First-principles data

V4SnTe8 (F-43m, no. 216) was studied in r²SCAN (remark: doubtful; without LO-TO splitting), where its highest-frequency Γ mode without LO–TO splitting equals 265 cm⁻¹.
Ag2CdTiTe4 (I-42m, no. 121) was studied in r²SCAN (remark: without LO-TO splitting), where its highest-frequency Γ mode without LO–TO splitting equals 273 cm⁻¹.
Ca6ZrSe8 (Fm-3m, no. 225) (-2.25% biaxial strain in the (001) plane, other dimensions held) was studied in PBEsol (remark: without LO-TO splitting), where its highest-frequency Γ mode without LO–TO splitting equals 276 cm⁻¹.
Ti2Rh (I4/mmm, no. 139) (-1% uniaxial strain along [001]) was studied in PET-MAD-S 1.6 (machine-learned potential) (remark: without LO-TO splitting), where its highest-frequency Γ mode without LO–TO splitting equals 336 cm⁻¹.
Cd2ZnSeTe2 (I-4m2, no. 119) was studied in r²SCAN (remark: without LO-TO splitting), where its highest-frequency Γ mode without LO–TO splitting equals 185 cm⁻¹.
Within PBEsol, Sn5Pb2Si3 (R3m, no. 160) (on the lattice of Sn5Ge2Si3) (remark: without LO-TO splitting) is found to have a highest-frequency Γ mode without LO–TO splitting of 376 cm⁻¹.
CsOsF6 (R-3, no. 148) (+3% uniaxial strain along [1-100]) was studied in r²SCAN (remark: without LO-TO splitting), where its highest-frequency Γ mode without LO–TO splitting equals 673 cm⁻¹.
Ba2AuSb (R-3m, no. 166) was studied in PBEsol (remark: without LO-TO splitting), where its highest-frequency Γ mode without LO–TO splitting equals 103 cm⁻¹.
CaRu2GeAs (I4mm, no. 107) (+1% biaxial strain in the (100) plane) was studied in PBEsol (remark: without LO-TO splitting), where its highest-frequency Γ mode without LO–TO splitting equals 285 cm⁻¹.
WPtAg (P4/nmm) (-2.4% biaxial strain in the (001) plane) was studied in PBEsol (remark: without LO-TO splitting), where its highest-frequency Γ mode without LO–TO splitting equals 222 cm⁻¹.
Within SevenNet-0 (machine-learned potential), CrRh4 (I4/m, no. 87) (-1% uniaxial strain along [100]) (remark: without LO-TO splitting) is found to have a highest-frequency Γ mode without LO–TO splitting of 204 cm⁻¹.
GeCrTe3 (R-3, no. 148) was studied in rVV10 (remark: without LO-TO splitting), where its highest-frequency Γ mode without LO–TO splitting equals 266 cm⁻¹. In the lab, GeCrTe3 (R-3) shows a highest zone-centre phonon of 297.4 cm⁻¹ (layered rhombohedral R-3, single crystal, 8 K, polarized Raman).
B20 RuGe (-0.5% uniaxial strain along [110]) was studied in SevenNet-0 (machine-learned potential) (remark: without LO-TO splitting), where its highest-frequency Γ mode without LO–TO splitting equals 223 cm⁻¹.
Hf2SnSb3 (P-4m2) was studied in HSE06 (remark: without LO-TO splitting), where its highest-frequency Γ mode without LO–TO splitting equals 200 cm⁻¹.
MoHf2C3 (P3m1, no. 156) was studied in PET-OMat-S (machine-learned potential) (remark: without LO-TO splitting), where its highest-frequency Γ mode without LO–TO splitting equals 652 cm⁻¹.
Within r²SCAN, CdCN2 (R-3m, no. 166) (+0.5% biaxial strain in the (0001) plane) (remark: without LO-TO splitting) is found to have a highest-frequency Γ mode without LO–TO splitting of 2037 cm⁻¹.
Within r²SCAN, LaAlSeS (Pm) (+0.8% biaxial strain in the (001) plane) (remark: without LO-TO splitting) is found to have a highest-frequency Γ mode without LO–TO splitting of 325 cm⁻¹.
Within HSE06, Nb3WO8 (Pm-3m, no. 221) (remark: without LO-TO splitting) is found to have a highest-frequency Γ mode without LO–TO splitting of 640 cm⁻¹.
Within SevenNet-l3i5 (machine-learned potential), HfZr2TiN4 (Pmm2, no. 25) (remark: without LO-TO splitting) is found to have a highest-frequency Γ mode without LO–TO splitting of 752 cm⁻¹.
ZrTaAlC (P6_3mc, no. 186) was studied in PBEsol (remark: without LO-TO splitting), where its highest-frequency Γ mode without LO–TO splitting equals 637 cm⁻¹.
CdIn2GeO6 (R3) was studied in r²SCAN (remark: without LO-TO splitting), where its highest-frequency Γ mode without LO–TO splitting equals 650 cm⁻¹.
Within PBEsol, In2Ga2AlSb5 (Imm2, no. 44) (remark: without LO-TO splitting) is found to have a highest-frequency Γ mode without LO–TO splitting of 300 cm⁻¹.
La2Ru2GeSi (P4mm) (at 2 GPa) was studied in HSE06 (remark: without LO-TO splitting), where its highest-frequency Γ mode without LO–TO splitting equals 353 cm⁻¹.
Within PBEsol, AuSn2In (P4/mmm) (remark: without LO-TO splitting) is found to have a highest-frequency Γ mode without LO–TO splitting of 129 cm⁻¹.
Within r²SCAN, Sc2TeSe3 (P1, no. 1) (-4.5% biaxial strain in the (010) plane) (remark: without LO-TO splitting) is found to have a highest-frequency Γ mode without LO–TO splitting of 297 cm⁻¹.
Within rVV10, InAl3Te4 (P6_3mc, no. 186) (remark: without LO-TO splitting) is found to have a highest-frequency Γ mode without LO–TO splitting of 414 cm⁻¹.
Within PET-MAD-S 1.6 (machine-learned potential), Sr2Ge3Al5 (P-4m2) (remark: without LO-TO splitting) is found to have a highest-frequency Γ mode without LO–TO splitting of 325 cm⁻¹.
Zn8PdPt (P4/m, no. 83) was studied in PBEsol (remark: without LO-TO splitting), where its highest-frequency Γ mode without LO–TO splitting equals 205 cm⁻¹.
C16 Zr2Ni (+2.25% uniaxial strain along [110]) was studied in HSE06 (remark: without LO-TO splitting), where its highest-frequency Γ mode without LO–TO splitting equals 208 cm⁻¹.
TaSi (Pnma) (-0.5% uniaxial strain along [001]) was studied in PBEsol (remark: without LO-TO splitting), where its highest-frequency Γ mode without LO–TO splitting equals 442 cm⁻¹.
HgGaAlSeTe3 (P1, no. 1) was studied in HSEsol (remark: without LO-TO splitting), where its highest-frequency Γ mode without LO–TO splitting equals 354 cm⁻¹.
Pt5Au (P4/mmm, no. 123) (at 10 GPa) was studied in r²SCAN (remark: without LO-TO splitting), where its highest-frequency Γ mode without LO–TO splitting equals 202 cm⁻¹.